Computed values

formula  symmetry  case  theory  remark  result  lab value
cubic Nb3V  Fm-3m, No. 225  -  GGA-PBEsol  -  bulk modulus 183 GPa  -
Pt2CuAl  P4/mmm  -  rSCAN  doubtful: it includes the strain energy of another functional's geometry  E_f -0.75 eV/atom  -
rhombohedral magnesium carbodiimide  R-3m, No. 166  (0001) plane strained biaxially by +2.4%  r²SCAN  -  CBM effective mass 0.94 m0  -
tetragonal rutile tin(IV) oxide  -  (001) plane strained biaxially by +3%  GGA-PBE  -  directional harmonic mean hole mass ⟨1/mh*⟩⁻¹ 1.264 m0  -
rutile magnesium difluoride  -  -1% [001] uniaxial strain  PBE+D3(BJ)  -  V/N 11.0 Å³ per atom  unstrained MgF2 (P42/mnm): volume 10.88 Å³/atom (diffraction)
trigonal AgPt  P-3m1, No. 164  -  GGA-PBE  -  V/N 16.5 Å³ per atom  -
trigonal AlInN3Sc  P3m1, No. 156  -  GGA-PBEsol  doubtful  directional harmonic mean hole mass ⟨1/mh*⟩⁻¹ 0.702 m0  -
RuPtAgAl  F-43m  -  GGA-PBEsol  -  E_f -0.15 eV/atom  -
cubic calcium difluoride  Fm-3m, No. 225  (001) plane strained biaxially by -0.5%  PET-OMat-S (machine-learned potential)  -  mean κ_lat (T = 300 K) 7.352 W/m·K; in-plane (⊥ c) lattice thermal conductivity at 300 K 7.122 W/m·K; lattice contribution to the c-axis thermal conductivity at 300 K 7.812 W/m·K; mean κ_lat of the monoisotopic crystal at T = 300 K 7.380 W/m·K  unstrained CaF2 (Fm-3m): thermal conductivity 9.7 W/(m K) (Kodak Irtran 3); unstrained CaF2 (fluorite, Fm-3m): thermal conductivity 9.7 W/(m K) (300 K)
cubic ordered Zn0.25Cd0.75Te  P-43m, No. 215  -  PET-OMAD-S (machine-learned potential)  -  VRH shear modulus G 16.09 GPa; modulus of elasticity (Hill average) 42.83 GPa; highest Γ-point phonon frequency of the simulation cell 168.3 cm⁻¹; mixing enthalpy with respect to F-43m CdTe and F-43m ZnTe 6.550 meV per atom; isotropic Poisson ratio (VRH) 0.331; vL (polycrystal) 3.310 km s⁻¹  -
tetragonal AlBN2  P-4m2, No. 115  (110) plane strained biaxially by +1%  r²SCAN  -  V/N 8.2 Å³ per atom  -
Ga2AlSb3  I-4m2  -  PET-OMat-S (machine-learned potential)  -  V/N 30.1 Å³ per atom  -
tetragonal Si2TaZr  P4/mmm, No. 123  -  MACE-MPA-0 (machine-learned potential)  -  V/N 17.9 Å³ per atom  -
hexagonal molybdenum diboride  P63/mmc, No. 194  -  GGA-PBEsol  -  computed band-gap energy 0.00 eV  MoB2 (phase not stated): band gap 0 eV (a metal, no gap)
tetragonal hafnium silicon selenide  P4/nmm, No. 129  lattice fixed to that of HfSiS  GGA-PBEsol  -  mean distance to the closest neighbouring atom 2.596 Å; ⟨d⟩ from the Se site to its 5 NNs 2.694 Å  -
A15 niobium-three-tin  Pm-3n, No. 223  (001) plane strained biaxially by +1.5%  GGA-PBEsol  -  V/N 18.5 Å³ per atom  unstrained Nb3Sn (Pm-3n): volume 18.49 Å³/atom (diffraction)
B1 sodium fluoride  -  6 GPa  GGA-PBEsol  without LO-TO splitting  highest Γ-point phonon frequency 306 cm⁻¹  NaF (Fm-3m) at ambient pressure: highest zone-centre phonon 250.5 cm⁻¹
hcp osmium  -  (0001) plane strained biaxially by +1.6%  optB86b-vdW  -  V/N 14.5 Å³ per atom  unstrained Os (P63/mmc): volume 13.98 Å³/atom (diffraction)
rock-salt BaTe  Fm-3m  +2% biaxial strain in the (001) plane, other dimensions held  r²SCAN  -  computed min. direct gap 2.403 eV  -
BSb  F-43m  -  PET-OMat-S+D3(BJ) (machine-learned potential)  -  V/N 17.8 Å³ per atom  -
fluorite-type strontium dichloride  Fm-3m, No. 225  +1% (110) biaxial strain, out-of-plane dimension fixed  PET-MAD-S 1.6 (machine-learned potential)  -  strain energy 1.535 meV per atom; average of the two in-plane principal stresses (tension taken as positive) 0.833 GPa  -
tetragonal AlMoNiRu  P4mm, No. 99  -  MACE-MPA-0 (machine-learned potential)  -  V/N 13.5 Å³ per atom  -
rhombohedral ordered Ga0.5In0.5N  R-3m, No. 166  -  vdW-DF2  -  V/N 12.7 Å³ per atom  -
tetragonal Ga3NP2  I-4m2, No. 119  (001) plane strained biaxially by +1.5%  PET-OMat-S (machine-learned potential)  -  strain energy 3.936 meV per atom; average of the two in-plane principal stresses (tension taken as positive) 2.361 GPa  -
hexagonal AuO2Sc  P63/mmc, No. 194  lattice fixed to that of ScAgO2  HSE  -  computed min. direct gap 2.979 eV  -
2H delafossite silver aluminium oxide  -  -  GGA-PBEsol  -  lowest optical-branch frequency at the BZ center (negative for an imaginary mode) 50.87 cm⁻¹; mean κ_lat (T = 300 K) 40.41 W/m·K; in-plane (⊥ c) lattice thermal conductivity at 300 K 43.58 W/m·K; lattice contribution to the c-axis thermal conductivity at 300 K 34.07 W/m·K; mean κ_lat of the monoisotopic crystal at T = 300 K 40.90 W/m·K  -
tetragonal CuRuW2  I4/mmm, No. 139  -  GGA-PBE  -  N(E) within ~0.2 eV of EF 0.847 states/eV per atom; average vF 3.309 10⁵ m/s  -
rock-salt ScS  Fm-3m  +1.6% uniaxial strain along [001]  PET-MAD-S 1.6 (machine-learned potential)  -  strain energy 3.054 meV per atom; uniaxial normal stress (compression negative) 3.381 GPa  -
trigonal ordered Nb0.5Ta0.5N  P-3m1, No. 164  -  GGA-PBEsol  -  ρ × λ (directional average) 15.70 10⁻¹⁶ Ω m²; basal-plane ρλ 15.02 10⁻¹⁶ Ω m²; (ρλ)_c 17.24 10⁻¹⁶ Ω m²; isotropic Poisson ratio (VRH) 0.247; vL (polycrystal) 7.227 km s⁻¹; vt (polycrystal) 4.189 km s⁻¹  -
trigonal Al2AsGaP2  P3m1, No. 156  +3% (0001) biaxial strain, out-of-plane dimension fixed  GGA-PBEsol  -  CBM effective mass 0.12 m0  -
orthorhombic osmium(IV) sulfide  Pnnm, No. 58  -  r²SCAN  -  computed band-gap energy 0.26 eV  OsS2 (pyrite, Pa-3): optical gap 2.0 eV (polycrystal)
Pt  Fm-3m  +1.2% shear strain between [110] and [001]  MEAM (force field)  -  strain energy 0.524 meV per atom; τ 0.931 GPa  -